Calculated properties

Q: What does r2SCAN give for ordered Hf₀.₅Ti₀.₅Mn₂ in F-43m (remark: doubtful)?
A: The theoretical Eg is 0.00 eV.

When CaSi (Cmcm) is measured, the highest zone-centre phonon is 355.9 cm⁻¹ (film, micro-Raman at room temperature).
Q: What does HSE06 give for CrB-type calcium monosilicide (-3% uniaxial strain along [100]) (remark: without LO-TO splitting)?
A: The highest-frequency Γ mode without LO–TO splitting is 386 cm⁻¹.